Calculated properties

stannite Cu2ZnGeS4 (I-42m), +4.5% shear strain between [001] and [100] by r2SCAN meta-GGA => threshold energy for strong absorption (10 per micrometer) 1.840 eV, reflectance at 589 nm 26.46 %, real refractive index (589 nm) 2.972, extinction coefficient k at 589 nm 0.624, real refractive index (193 nm) 2.435, extinction coefficient k at 193 nm 1.565; vs measured: unstrained Cu2ZnGeS4 (I-4): refractive index = 2.65 (at 886 nm, variable-angle spectroscopic ellipsometry)
Au2Ag2Ga (P4/mbm), -2% uniaxial strain along [110] by DFT (PBEsol) => reflectance at 589 nm 77.28 %, real refractive index (589 nm) 1.080, extinction coefficient k at 589 nm 3.833, real refractive index (193 nm) 1.225, extinction coefficient k at 193 nm 1.437
ZrNbCN (Pmma, orthorhombic), +1% biaxial strain in the (001) plane by DFT (PBEsol) => mean atomic volume 11.6 A^3/atom
Ca2Fe2Cu (Immm, orthorhombic) by DFT (PBEsol) (remark: not the ground state) => longitudinal wave velocity of the polycrystalline aggregate 4.630 km/s, polycrystalline transverse sound velocity 2.678 km/s, Debye temperature from elastic constants 330.9 K
Co2PdNi3 (P2/m, monoclinic) by EAM (force field) => minimum optical phonon frequency ω_min at the Γ point (imaginary modes negative) 89.28 cm^-1
Ga2TeSe2 (P1, triclinic), +2.4% biaxial strain in the (001) plane by r2SCAN meta-GGA => calculated bandgap energy 1.49 eV
Sr3BiO6 (R-3, rhombohedral), +1% uniaxial strain along [0001] by DFT (PBEsol) => mean atomic volume 16.5 A^3/atom
HfPdAgAl (F-43m) by r2SCAN meta-GGA => mean atomic volume 16.9 A^3/atom
MnFe5Ga4 (P4/mmm, tetragonal) by DFT (PBEsol) => N(E) within ~0.2 eV of E_F 1.151 states/eV per atom, spin polarization near the Fermi level -23.04 %, Hill-averaged shear modulus G_H 96.48 GPa, Hill-averaged Young's modulus 250.2 GPa, c11 271.2 GPa, c12 178.4 GPa
Ba3SrGe2O8 (Amm2), +4.5% shear strain between [100] and [010] by BEEF-vdW => direction-averaged hole mass m_h (harmonic mean) 2.338 mₑ, elastic strain energy 4.684 meV/atom, τ_shear 2.219 GPa
TaAg (P4/mmm, tetragonal) by SevenNet-l3i5 (machine-learned potential) => c44 76.35 GPa, ν_VRH 0.379, longitudinal wave velocity of the polycrystalline aggregate 4.046 km/s, polycrystalline transverse sound velocity 1.787 km/s, Debye temperature from elastic constants 230.8 K
YCo3B2 (P6/mmm, hexagonal) by OFR2 => mean atomic volume 10.6 A^3/atom; vs measured: volume = 11.18 Å³/atom (diffraction)
WCo5PtAl (Amm2, orthorhombic) by SOGGA => N(E) within ~0.2 eV of E_F 1.184 states/eV per atom, spin polarization near the Fermi level -25.13 %, maximum spin magnetic moment on a single atom 0.765 Bohr magnetons
HfZrTi2Fe2Ru2 (P-4m2) by DFT (PBEsol) => c33 377.7 GPa, c44 69.38 GPa, ν_VRH 0.309, longitudinal wave velocity of the polycrystalline aggregate 5.793 km/s, polycrystalline transverse sound velocity 3.048 km/s, Debye temperature from elastic constants 414.5 K
Ni2CuSn (Fm-3m) by DFT (PBEsol) => mean atomic volume 12.8 A^3/atom; vs measured: volume = 13.05 Å³/atom (diffraction)
ordered BaMnRhAs1.5P0.5 (C2, monoclinic), at 3 GPa by r2SCAN meta-GGA => cell length a 5.666 Å, lattice parameter b 12.29 Å, c 5.670 Å, density 7.119 g/cm^3, mean nearest-neighbour distance 2.509 Å, minimum first-shell distance around Rh 2.254 Å